Simulation summary

At the DFT-LDA level, La2NiSnO6 in P4/mmm shows a net spin moment of 0.06 μB per atom.
At the HISS level, scandium manganese chloride (ScMnCl5) in C2/c, no. 15 shows a net spin moment of 0.71 μB per atom.
According to SOGGA, intermetallic Hf3FeIr2 in P4/mmm, no. 123 (-1.2% biaxial strain in the (001) plane) (remark: doubtful) has a net spin moment of 0.16 μB per atom.
According to r2SCAN meta-GGA, intermetallic Mn3Co3Ni2 in Immm, no. 71 has a net spin moment of 2.07 μB per atom.
According to DFT-LDA, iron cobalt silicide (Fe3Co4Si2) in P-3m1, no. 164 has a net spin moment of 1.26 μB per atom.
According to r2SCAN meta-GGA, intermetallic Gd2Ni2In in P4/mbm, no. 127 has a net spin moment of 2.89 μB per atom.
According to WC, CuSiF6 in P-1 has a net spin moment of 0.12 μB per atom.
According to WC, intermetallic CoIrAl in F-43m, no. 216 (spins up-up-down) has a net spin moment of 0.24 μB per atom.
At the DFT (PBEsol) level, intermetallic Mo2Fe3Ni4 in C2/m, no. 12 shows a net spin moment of 0.53 μB per atom.
At the HSE06 hybrid DFT level, intermetallic Co4PdCu in P-6, no. 174 (on the lattice of Co4NiCu) shows a net spin moment of 1.34 μB per atom.
At the DFT-LDA level, L10 iron platinum shows a net spin moment of 1.53 μB per atom. In experiments on it, the net moment is 1.7 μB/atom.
According to r2SCAN meta-GGA, platinum copper oxide (PtCuO4) in I4_1md, no. 109 has a net spin moment of 0.30 μB per atom.
At the HSE06 hybrid DFT level, intermetallic Co4Fe3Ni in P-4m2, no. 115 shows a net spin moment of 2.14 μB per atom.
According to r2SCAN meta-GGA, PtCoAl in P-62m has a net spin moment of 0.47 μB per atom.
At the optB86b-vdW level, FeIn2S4 in I-4 shows a net spin moment of 0.57 μB per atom.
According to DFT-LDA, UPd2Ga2 in I4/mmm has a net spin moment of 0.00 μB per atom.